Simulation summary

Ta5VSi4 (space group P4/m) / PET-OMat-S (machine-learned potential) / shear modulus (Hill average): 114.8 GPa / Young's modulus (Hill average): 289.4 GPa / elastic constant C11: 340.7 GPa / elastic constant C12: 127.7 GPa / elastic constant C13: 142.8 GPa / elastic constant C33: 306.3 GPa
europium (space group P6_3/mmc, No. 194) / HSE12s / elastic constant C13: 1.95 GPa / elastic constant C33: 29.20 GPa / elastic constant C44: 3.99 GPa / largest spin moment on one atom: 7.300 μB / Poisson's ratio (Hill average): 0.294 / longitudinal speed of sound in a polycrystal: 1.975 km/s [experimental value: Eu (Im-3m): ordered moment 5.9 μB (for Eu, average atomic moment, neutron diffraction), longitudinal speed of sound 1.931 km/s (293 K); Eu (bcc, Im-3m): Poisson's ratio 0.167]
Ta7Zn6 (space group R-3m, No. 166) / PET-OMAD-S (machine-learned potential) / lowest optical phonon at the zone centre (negative if imaginary): 70.19 cm⁻¹
Ir5Co7 (space group P3m1) / MACE-MPA-0 (machine-learned potential) (remark: not the ground state) / lowest optical phonon at the zone centre (negative if imaginary): 29.70 cm⁻¹
PtNi6Au (space group P4/mmm, No. 123), (001) in-plane biaxial strain of -2.25% / MS1 / net magnetic moment: 0.63 μB per atom
CoPSiO (space group Pmc2_1, No. 26) / hybrid DFT (HSE06) / net magnetic moment: 0.50 μB per atom
As4SnS8 (space group F-43m, No. 216), pressure: 4.5 GPa / TASK / onset of strong absorption (10 per μm): 2.139 eV / reflectance at 589 nm: 37.42 % / refractive index at 589 nm: 4.114 / extinction coefficient at 589 nm: 0.377 / refractive index at 193 nm: 1.511 / extinction coefficient at 193 nm: 2.205
Ge3S2Te4 (space group P3m1, No. 156), pressure: 1 GPa / vdW-DF3-opt2 / calculated band gap: 0.00 eV
Cs2NaZnF6 (space group Fm-3m), +0.5% biaxial strain in the (111) plane / DFT (LDA) (remark: doubtful: the average over energy may be far from the value at the Fermi level itself, and can even change the other way) / density of states within about 0.2 eV of the Fermi level: 1.088 states/eV per atom
Co3PtNi2 (space group P2/m, No. 10) / hybrid DFT (HSE06) / calculated band gap: 0.00 eV
strontium metaniobate (space group P-31m, No. 162), (0001) in-plane biaxial strain of -0.8% / DFT (r2SCAN) / calculated smallest direct gap: 4.242 eV [experimental value: unstrained SrNb2O6 (P21/c): band gap 4.18 eV (powder, UV-vis diffuse reflectance absorption edge)]
LiNO3 (space group R-3c), +0.5% uniaxial strain along [1-100] / DFT (PBEsol) (remark: without LO-TO splitting) / highest zone-center phonon frequency: 1410 cm⁻¹ [experimental value: unstrained LiNO3 (R-3c): highest zone-centre phonon 1385 cm⁻¹ (single crystal, polarized Raman spectroscopy)]
C2H12Ga2N2 (space group P2_1/c, No. 14), pressure: 1.5 GPa / r2SCAN+D4 (remark: doubtful) / hole mass (harmonic mean over directions): 2.341 m_e
alpha-WSnO4, applied [010]–[001] shear of +2.4% / hybrid DFT (HSE06) / energy relative to the unstrained cell: 1.610 meV/atom / shear stress: 1.554 GPa
Pu2Pt2Pb (space group P4/mbm, No. 127) / LDA (VWN) / density of states within about 0.2 eV of the Fermi level: 3.208 states/eV per atom / spin polarisation near the Fermi level: 87.41 % / largest spin moment on one atom: 4.779 μB
Sc2ZnSnN4 (space group Pm, No. 6) / DFT (r2SCAN) (remark: doubtful) / hole mass (harmonic mean over directions): 1.646 m_e
ordered MgMnS1.5Se0.5 (space group R3m, No. 160) / PET-OMat-S (machine-learned potential) (remark: not the ground state) / elastic constant C44: 15.35 GPa / Poisson's ratio (Hill average): 0.353 / longitudinal speed of sound in a polycrystal: 5.160 km/s / transverse speed of sound in a polycrystal: 2.460 km/s / elastic Debye temperature: 287.7 K
Sc2CoAl4Ge2 (space group I4/mmm, No. 139) / DFT (PBEsol) / density of states within about 0.2 eV of the Fermi level: 0.269 states/eV per atom
Sr2NiO2ClI (space group I4mm) / DFT (r2SCAN) / volume: 20.7 Å³ per atom
CsCdCoH6 (space group P312, No. 149), pressure: 3 GPa / PBEsol+DMFT / largest lasting moment of a d shell in the paramagnet: 0.000 μB / largest instantaneous moment of a d shell: 1.184 μB
Hg3Sn3S2Te4 (space group P4mm, No. 99) / DFT (r2SCAN) / volume: 28.5 Å³ per atom
aluminum oxide chloride, atomically thin sheet, at the lattice parameters of VOCl / HSEsol / calculated band gap: 6.75 eV
MnCoPtAl (space group F-43m, No. 216) / SevenNet-l3i5 (machine-learned potential) / formation energy: -0.57 eV per atom
Cu3AsS4 (space group P-43m, No. 215), (111) in-plane biaxial strain of +2% / DFT (r2SCAN) / volume: 18.6 Å³ per atom [experimental value: unstrained Cu3AsS4 (Pmn21): volume 18.46 Å³/atom (diffraction)]